CePd5Al2 (I4/mmm); r²SCAN+rVV10 (remark: the magnetic order is undecided); total magnetic moment per atom 0.10 Bohr magnetons per atom; vs experiment: saturation moment per atom 0.25 μB (tetragonal ZrNi2Al5-type, single crystal, in a saturating field, 0.3 K, capacitive Faraday magnetometry)
Zr4CN3 (C2/m); DFT (r2SCAN); total magnetic moment per atom 0.00 Bohr magnetons per atom
NiGe (P2_13); DFT (r2SCAN); total magnetic moment per atom 0.00 Bohr magnetons per atom
Ca7SiN6 (Pbcn); DFT (r2SCAN); total magnetic moment per atom 0.00 Bohr magnetons per atom
half-Heusler HfRhSb; hybrid DFT (HSE06); total magnetic moment per atom 0.00 Bohr magnetons per atom
TiSCl (Pmmn); r²SCAN+D4; total magnetic moment per atom 0.00 Bohr magnetons per atom
orthorhombic MgGeN2; DFT (PBEsol); total magnetic moment per atom 0.00 Bohr magnetons per atom
Sn2SeS (Pmc21); r²SCAN+rVV10; total magnetic moment per atom 0.00 Bohr magnetons per atom
Y2ReO5 (P4/n); DFT (r2SCAN); total magnetic moment per atom 0.00 Bohr magnetons per atom
3R-ZrCl2; HSE06+D3; total magnetic moment per atom 0.00 Bohr magnetons per atom
HfZr2Cu (Cmcm); DFT (r2SCAN); total magnetic moment per atom 0.00 Bohr magnetons per atom
Ba3GeO4 (Pmn2_1); r²SCANh; total magnetic moment per atom 0.00 Bohr magnetons per atom